Simulation summary

1. tetragonal MoRuTaV [P4mm, No. 99], +1% biaxial strain in the (100) plane: r2SCAN-L electronic DOS in a window of about ±0.2 eV centered on the Fermi energy 0.436 states/eV per atom, avg. Fermi velocity vF 3.574 10⁵ m/s, strain energy per atom 4.272 meV atom⁻¹, half-trace of the in-plane stress tensor (compression negative) 4.656 GPa
2. orthorhombic Cl3F [Cmc21, No. 36], at 8 GPa: PET-OMAD-S+D3(BJ) (machine-learned potential) (remark: without LO-TO splitting) top zone-centre optical mode 456 cm⁻¹
3. cubic BN [F-43m, No. 216], +3.6% uniaxial strain along [001], other dimensions held: HSE06 calculated electronic band gap 5.44 eV; vs lab value: unstrained BN (zincblende, F-43m): band gap = 6.36 eV (298 K)
4. tetragonal Al4FeNi3 [P4/mmm, No. 123], +1.2% biaxial strain in the (100) plane: PBEsol cell volume per atom 11.8 Å3/atom
5. rhombohedral O8Pt3 [R-3, No. 148]: PBEsol cell volume per atom 10.5 Å3/atom
6. 2H-S2W [P63/mmc, No. 194], at 2 GPa: r2SCAN+rVV10 calculated Eg^dir 1.945 eV; vs lab value: S2W (P63/mmc) at ambient pressure: smallest direct gap = 1.97 eV (spectroscopic ellipsometry)
7. orthorhombic GaRhS [Pmn21, No. 31]: GAM incompressibility 69 GPa
8. tetragonal Ni2O6Y3 [I4/mmm, No. 139]: r2SCAN electronic DOS in a window of about ±0.4 eV centered on the Fermi energy 0.167 states/eV per atom, Hill-averaged shear modulus GH 58.84 GPa, Young's modulus (Voigt–Reuss–Hill average) 158.2 GPa, elastic modulus C11 355.9 GPa, elastic modulus C12 166.0 GPa, elastic modulus C13 62.63 GPa
9. tetragonal LaO2SeY [I4mm, No. 107]: r2SCAN+D3(BJ) cell volume per atom 18.9 Å3/atom
10. cubic NbW [Fd-3m, No. 227]: r2SCAN cell volume per atom 16.7 Å3/atom
11. Ca4Zn [I4/mmm]: PBEsol density 2.238 g/cm3, average nearest-neighbor distance ⟨dNN⟩ 3.373 angstrom, lattice constant a 3.717 angstrom, c 24.24 angstrom, mean distance between the Ca site and its first-shell neighbors 3.706 angstrom
12. rhombohedral CrVZr2 [R-3m, No. 166]: r2SCAN total magnetic moment per atom 0.50 Bohr magnetons per atom
13. BiSeI [P63mc]: r2SCAN+D3(BJ) calculated electronic band gap 1.81 eV; vs lab value: BiSeI (Pnma): optical gap = 1.28 eV (optical absorption)
14. orthorhombic CuRh2Zn3 [Cmmm, No. 65]: r2SCAN electronic DOS in a window of about ±0.2 eV centered on the Fermi energy 0.171 states/eV per atom
15. BaAg2SnS2Se2 [C2]: PET-OMat-S+D3(BJ) (machine-learned potential) Hill-averaged shear modulus GH 15.27 GPa, Young's modulus (Voigt–Reuss–Hill average) 40.38 GPa, Poisson's ratio (Voigt–Reuss–Hill average) 0.322, vL (polycrystal) 3.247 km/s, speed of sound (shear waves, polycrystal) 1.664 km/s, θD^el 187.1 K
16. AgCuAl4 [R-3m]: r2SCAN density 4.533 g/cm3, average nearest-neighbor distance ⟨dNN⟩ 2.492 angstrom, lattice constant a 4.153 angstrom, c 20.55 angstrom, ⟨dNN⟩ (Ag site, 8-fold coordination) 2.608 angstrom
17. tetragonal Fe7Ga [I4/mmm, No. 139], -1.5% biaxial strain in the (110) plane: PBEsol+DMFT largest screened d-shell local moment in the paramagnetic phase 2.296 Bohr magnetons, max. instantaneous d moment 2.599 Bohr magnetons
18. rhombohedral CdS3Te2Zn4 [R3m, No. 160], at 2 GPa: r2SCAN+rVV10+SOC cell volume per atom 23.2 Å3/atom
19. SnZrPb2O7 [C2]: PBEsol E_form -1.58 eV atom⁻¹
20. orthorhombic FeNi6Sb [Cmmm, No. 65]: r2SCAN cell volume per atom 11.8 Å3/atom
21. trigonal F6KRhSr [P312, No. 149]: r2SCAN+D3(BJ)-ATM (remark: without LO-TO splitting) top zone-centre optical mode 532 cm⁻¹
22. tetragonal Ag2AuIn [I4/mmm, No. 139]: mBEEF cell volume per atom 18.2 Å3/atom
23. tetragonal Al2Pd3Zn [P4/mmm, No. 123]: PBEsol E_form -0.80 eV atom⁻¹
24. ZrRhNiCu [Pmmm], +3% uniaxial strain along [001]: PBEsol (remark: without LO-TO splitting) top zone-centre optical mode 231 cm⁻¹